Q: What does r2SCAN give for trigonal AgCu3Al6 (P3m1)?
A: The volume per atom is 15.3 Å³ per atom.

Q: What does HSE06 give for tetragonal InSn3 (I-42d) (remark: doubtful: the k-mesh, or the interpolation on it, may be too coarse)?
A: The mean density of states in a window of roughly ±0.2 eV centred on E_F is 0.418 states/eV per atom.

Q: What does PBEsol give for monoclinic Sr5N2SeS (Cm)?
A: The volume per atom is 25.2 Å³ per atom.

Task: estimate the LDA result for tetragonal Ti3Cu4 (I4/mmm).
Answer: magnetic moment 0.01 μB/atom

Q: What does PBE0 give for triclinic BaSi7P10 (P1) (+1.6% biaxial strain in the (001) plane, other dimensions held)?
A: The calculated bandgap is 2.14 eV.

Task: estimate the TASK result for orthorhombic AgAlS2 (Ama2).
Answer: calculated bandgap 1.66 eV
Experimentally, AgAlS2 (I-42d) has a band gap of 3.19 eV (the energy of the direct band-edge exciton, at 300 K, by thermoreflectance spectroscopy, on a single crystal).

Task: estimate the r2SCAN result for TaNb6MoC4 (P3m1).
Answer: mean density of states in a window of roughly ±0.4 eV centred on E_F 0.393 states/eV per atom

Task: estimate the r2SCAN result for cubic SrCu3Ge4O12 (Im-3).
Answer: E_form -1.66 eV atom⁻¹